{"compound": "Co2Pd6Ni", "space_group": "Fmmm, #69", "method": "r²SCAN", "lattice constant a [Å]": 3.836, "b-axis length [Å]": 11.23, "c-axis lattice parameter [Å]": 11.53, "ρ [g/cm³]": 10.89, "average nearest-neighbor distance [Å]": 2.610, "distance from palladium to the closest atom in its first coordination shell [Å]": 2.610}
{"compound": "Ce2FeGe4", "space_group": "Amm2", "system": "+2% uniaxial strain along [100]", "method": "PBEsol", "lattice constant a [Å]": 4.201, "b-axis length [Å]": 4.166, "c-axis lattice parameter [Å]": 15.72, "ρ [g/cm³]": 7.562, "average nearest-neighbor distance [Å]": 2.575, "distance from iron to the closest atom in its first coordination shell [Å]": 2.299}
{"compound": "RuAl2", "space_group": "I4/mmm, #139", "experimental value": "RuAl2 (Fddd): density 6.206 g/cm³ (X-ray)", "method": "r²SCAN", "lattice constant a [Å]": 3.121, "c-axis lattice parameter [Å]": 8.439, "ρ [g/cm³]": 6.262, "average nearest-neighbor distance [Å]": 2.584, "distance from ruthenium to the closest atom in its first coordination shell [Å]": 2.584, "maximum first-shell Ru–neighbour separation r_max [Å]": 3.121}
{"compound": "C30H18", "space_group": "P21/c, #14", "system": "at 2 gigapascals", "experimental value": "C30H18 (P21/c): a = 9.315, b = 14.983, c = 6.506 Å (single crystal, 100 K, single-crystal diffraction, on the paper's own axes)", "method": "HSE06+D3", "lattice constant a [Å]": 9.077, "b-axis length [Å]": 14.35, "c-axis lattice parameter [Å]": 6.308, "ρ [g/cm³]": 1.559, "average nearest-neighbor distance [Å]": 1.158, "distance from carbon to the closest atom in its first coordination shell [Å]": 1.077}
{"compound": "InGa7Se5S3", "space_group": "P3m1", "method": "HSE06+D3", "lattice constant a [Å]": 3.728, "c-axis lattice parameter [Å]": 32.43, "ρ [g/cm³]": 4.654, "average nearest-neighbor distance [Å]": 2.433, "distance from sulfur to the closest atom in its first coordination shell [Å]": 2.373, "maximum first-shell S–neighbour separation r_max [Å]": 2.483}
{"compound": "InAlPSb", "space_group": "P21/m, #11", "system": "(001) plane strained biaxially by +1%", "method": "r²SCAN", "lattice constant a [Å]": 3.849, "b-axis length [Å]": 5.020, "c-axis lattice parameter [Å]": 9.735, "ρ [g/cm³]": 5.243, "average nearest-neighbor distance [Å]": 2.577, "distance from aluminum to the closest atom in its first coordination shell [Å]": 2.390}
{"compound": "D019 MoCo3", "space_group": "P63/mmc, #194", "system": "(0001) plane strained biaxially by +1%", "experimental value": "unstrained MoCo3 (DO19, P63/mmc): a = 5.125, c = 4.113 Å", "method": "PBEsol", "lattice constant a [Å]": 5.090, "c-axis lattice parameter [Å]": 4.005, "ρ [g/cm³]": 10.08, "average nearest-neighbor distance [Å]": 2.471, "distance from molybdenum to the closest atom in its first coordination shell [Å]": 2.510, "maximum first-shell Mo–neighbour separation r_max [Å]": 2.545}
{"compound": "InGa4P2N2Sb", "space_group": "Cm", "system": "at 7.5 GPa", "method": "r²SCAN", "lattice constant a [Å]": 12.23, "b-axis length [Å]": 3.637, "c-axis lattice parameter [Å]": 9.049, "ρ [g/cm³]": 5.789, "average nearest-neighbor distance [Å]": 2.095, "distance from antimony to the closest atom in its first coordination shell [Å]": 2.536}
{"compound": "SrCuInS3", "space_group": "Cmcm", "system": "-1% uniaxial strain along [001]", "method": "r²SCAN", "lattice constant a [Å]": 3.892, "b-axis length [Å]": 12.78, "c-axis lattice parameter [Å]": 10.01, "ρ [g/cm³]": 4.829, "average nearest-neighbor distance [Å]": 2.497, "distance from copper to the closest atom in its first coordination shell [Å]": 2.326}
{"compound": "Sr2Pb4I11Br", "space_group": "Pm, #6", "method": "rVV10", "lattice constant a [Å]": 8.050, "b-axis length [Å]": 4.654, "c-axis lattice parameter [Å]": 20.75, "ρ [g/cm³]": 5.342, "average nearest-neighbor distance [Å]": 3.245, "conventional-cell β [°]": 97.35}
{"compound": "Ga2AlN2P", "space_group": "P3m1", "system": "at 20 GPa", "method": "r²SCAN", "lattice constant a [Å]": 3.220, "c-axis lattice parameter [Å]": 8.219, "ρ [g/cm³]": 5.072, "average nearest-neighbor distance [Å]": 1.953, "distance from gallium to the closest atom in its first coordination shell [Å]": 1.896, "maximum first-shell Ga–neighbour separation r_max [Å]": 1.940}
{"compound": "ScAuTe2", "space_group": "R-3m", "method": "r²SCAN", "lattice constant a [Å]": 4.221, "c-axis lattice parameter [Å]": 20.55, "ρ [g/cm³]": 7.812, "average nearest-neighbor distance [Å]": 2.973}